Calculated properties

Compound; Space group; System; Method; Remark; Result; experiment
rhombohedral CoGaF₆; R-3; lattice fixed to that of CrCoF₆; DFT (r2SCAN); -; largest local magnetic moment (spin contribution) 3.218 Bohr magnetons; -
TiAl3-type Pd₃Ta; -; (110) biaxial strain, ε = +1%; EAM (force field); -; atomic volume 16 Å3/atom; unstrained Pd3Ta (I4/mmm): volume 15.01 Å³/atom (diffraction)
orthorhombic NiIr₅; Cmmm; -; SevenNet-l3i5 (machine-learned potential); -; "modulus of rigidity (Hill average) 111.6 GPa; isotropic Young's modulus in the Voigt–Reuss–Hill (VRH) scheme 299.9 GPa; Poisson's ratio (Voigt–Reuss–Hill average) 0.344; polycrystalline longitudinal sound velocity 4.820 km/s; S-wave velocity of the polycrystalline material 2.353 km/s; θD from the mean sound velocity 326.5 K"; -
triclinic C₁₈H₁₀F₆; P-1; under an applied pressure of 4 GPa; DFT (LDA); -; atomic volume 8 Å3/atom; C18H10F6 (P-1) at ambient pressure: volume 10.45 Å³/atom (183 K, diffraction)
CsCl-type AlRh; -; -; TASK; -; "N(E) within ~0.2 eV of EF 0.254 states/eV per atom; average Fermi velocity 6.276 10⁵ m/s"; -
tetragonal Cs₃O₄F; I4/mmm; -; DFT (LDA); -; N(E) within ~0.2 eV of EF 1.569 states/eV per atom; -
trigonal Mo₂SnSe₄Te₂; P3m1; -; r2SCAN+rVV10; -; calculated energy gap 0.0 eV; -
tetragonal PtRu₃; I4/mmm; -; DFT-PBEsol; -; atomic volume 14 Å3/atom; -
trigonal AlGaNSb; P3m1; -; PBEsol+D3; -; "N(E) within ~0.2 eV of EF 0.322 states/eV per atom; average Fermi velocity 5.153 10⁵ m/s"; -
tetragonal AuPtTaMg; P4mm; -; hybrid DFT (HSE06); -; "N(E) within ~0.2 eV of EF 0.373 states/eV per atom; average Fermi velocity 7.355 10⁵ m/s"; -
orthorhombic Si₈C₂SnGe₅; Fmm2; +1.5% [100]/[010] shear strain; DFT (r2SCAN); -; "mean distance to the closest neighbouring atom 2.265 Å; shortest Ge–neighbor distance in the first coordination shell 2.341 Å; d_max from Ge to its first coordination shell 2.364 Å"; -
monoclinic ordered Sr₀.₅Ca₀.₅N₂; C2; under an applied pressure of 6 GPa; hybrid DFT (HSE06); -; calculated energy gap 0.0 eV; -
orthorhombic Al₂ZnPt₅; Cmmm; lattice fixed to that of Ni₅ZnAl₂; hybrid DFT (HSE06); -; calculated energy gap 0.0 eV; -
YLuZn2P2O2; P2/m; -; DFT (LDA); doubtful: it includes the strain energy of another functional's geometry; E_form -2.0 eV per atom; -
MoWS₃Te; -; 2D sheet, ε_biax = +3.2% in plane; optB88-vdW; doubtful; electron affinity 5.1 eV; -
cubic Cu₃BeTe₄; P-43m; -; N12; -; E_form 0.0 eV per atom; -
tetragonal ordered Hf₀.₂₅Zr₀.₇₅O₂; I-42m; (100) biaxial strain, ε = +1.5%; MN15-L; -; "strong-absorption onset (α = 10 μm⁻¹) 5.276 eV; optical reflectance for 589 nm light 14.38 %; refractive index at a wavelength of 589 nm 2.222; 589 nm extinction coefficient 0.000; refractive index at a wavelength of 193 nm 3.020; 193 nm extinction coefficient 0.735"; -
tetragonal ZrSrO₃; -; -; DFT (r2SCAN); -; atomic volume 14 Å3/atom; ZrSrO3 (Pnma): volume 13.79 Å³/atom (diffraction)
trigonal VHfS₃Te; P3m1; -; r2SCAN+rVV10; -; "N(E) within ~0.2 eV of EF 0.399 states/eV per atom; spin polarisation near the Fermi level 75.99 %; largest local magnetic moment (spin contribution) 1.531 Bohr magnetons"; -
chalcopyrite GaCuS₂; -; -; DFT-PBEsol; -; calculated smallest valence-to-conduction band gap at the same k-point 0.842 eV; band gap 2.4 eV (chalcopyrite)
monoclinic C₂N₂Se₄; P2₁/c; -; PET-MAD-S 1.6+D3(BJ) (machine-learned potential); -; E_form 0.4 eV per atom; -
orthorhombic MoY₂O₆; Aea2; lattice fixed to that of Bi₂MoO₆; DFT (r2SCAN); doubtful; direction-averaged hole mass mh (harmonic mean) 1.732 m_e; -
NaSr2Fe2N3; C2/c; -4.5% uniaxial strain along [100], other dimensions held; DFT-PBEsol; -; calculated smallest valence-to-conduction band gap at the same k-point 0.317 eV; -
hexagonal Co₃Mn; P-6m2; -; DFT (r2SCAN); -; net spin moment 2.2 μ_B/atom; Co0.75Mn0.25 (alloy, Fm-3m): saturation moment per atom 0.5 μB (magnetisation)